Calculated properties

* Bi2Te3 (space group Pnma): DFT-LDA theoretical bandgap energy 0.5 eV; vs experiment: Bi2Te3 (R-3m): band gap = 0.14 eV (298 K, indirect)
* BaCdCu4O6 (space group C2/m): HSE theoretical bandgap energy 0.0 eV
* La2NBi, (100) film, about 7 Å thick, with In for the outermost La: HISS theoretical bandgap energy 0.0 eV
* PtW₄Ta₅ (space group P4/mmm, tetragonal): HSE theoretical bandgap energy 0.0 eV
* InAuSSe (space group Cm, monoclinic): GGA-PBEsol theoretical bandgap energy 0.0 eV
* Pt₄RuW₅(101) surface (space group P4/mmm, tetragonal), 10.8 Å thin film: DFT-LDA theoretical bandgap energy 0.0 eV
* GaNi₄Zr₂Sb (space group C2/m, monoclinic): PBEsol+DMFT theoretical bandgap energy 0.0 eV
* TaYN₂O (space group Pnma, orthorhombic): r2SCAN+rVV10 theoretical bandgap energy 1.5 eV; vs experiment: TaYN2O (alloy, Pnma): band gap = 2.1 eV (diffuse reflectance)
* TaRh3 (space group R-3m), (0001) surface, 17.7 Å film: HSE theoretical bandgap energy 0.0 eV
* Sn₂Au₂Pd (space group C2/c, monoclinic): r²SCAN theoretical bandgap energy 0.0 eV
* La3SnSb2 (space group Immm), (010) surface, 9.7 Å film: HSE theoretical bandgap energy 0.0 eV
* CaLa2Au6 (space group P6/mmm): r²SCAN theoretical bandgap energy 0.0 eV
* CrZr₂N₃(001) surface (space group Immm, orthorhombic), 9.3 Å thin film: HSE theoretical bandgap energy 0.0 eV
* Zn₄Mg₅(100) surface (space group I4/mmm, tetragonal), 8.7 Å thin film: HSEsol theoretical bandgap energy 0.0 eV
* HgNaSe(010) surface (space group C2/m, monoclinic), 8.0 Å thin film: HSE theoretical bandgap energy 2.7 eV
* Rb2PdCl3I (space group Amm2), (110) surface, 4.1 Å film: sX-LDA theoretical bandgap energy 2.8 eV
* SnGa₂In (space group P4/nmm, tetragonal): HSE theoretical bandgap energy 0.0 eV
* CuHf₂Ge(100) surface (space group P2₁/m, monoclinic), 9.9 Å thin film: HSEsol theoretical bandgap energy 0.0 eV
* In₅Pt(110) surface (space group I4/mcm, tetragonal), 7.0 Å thin film: HSE theoretical bandgap energy 0.0 eV
* Zn₅MnZr₆ (space group Immm, orthorhombic): HSE theoretical bandgap energy 0.0 eV
* Pd2AuCu2, (001) film, about 9 Å thick ({110} on the underlying tetragonal axes), with Pt for the outermost Pd: HSE theoretical bandgap energy 0.0 eV
* BiSn₂In₂Sb (space group Pm, monoclinic): SOGGA11 theoretical bandgap energy 0.0 eV
* SnZr₈, (110)-oriented slab, around 14 Å thick, {100} surface in the parent cubic setting, substitutional Hf on the outermost Zr sites: HSEsol theoretical bandgap energy 0.0 eV
* Ca₂Sr₃Ba₄(010) surface (space group C2/m, monoclinic), 6.7 Å thin film: optB88-vdW theoretical bandgap energy 0.0 eV
* Zn₄Ag₄Ba(101) surface (space group I4/m, tetragonal), 8.1 Å thin film: GGA-PBEsol theoretical bandgap energy 0.0 eV
* Sr₂SbBr(001) surface (space group I4₁/amd, tetragonal), 10.0 Å thin film: HISS+SOC theoretical bandgap energy 1.8 eV
* Be2Nd2SiO7 (space group P-421m), (100) surface, 3.7 Å film: GGA-PBEsol theoretical bandgap energy 0.5 eV
* Cu₂Rh₅Mn(100) surface (space group I4/mmm, tetragonal), 3.8 Å thin film: r²SCAN theoretical bandgap energy 0.0 eV
* IrPtSi (space group F-43m): OFR2 theoretical bandgap energy 0.0 eV
* In₁₀Al₂Fe₉ (space group C2, monoclinic): r²SCAN theoretical bandgap energy 0.0 eV
* BiCa₂S(112̄0) surface (space group R3̄m, rhombohedral), 6.0 Å thin film: HSE theoretical bandgap energy 0.0 eV
* Fe5Ga (space group C2/m): PBEsol+DMFT theoretical bandgap energy 0.0 eV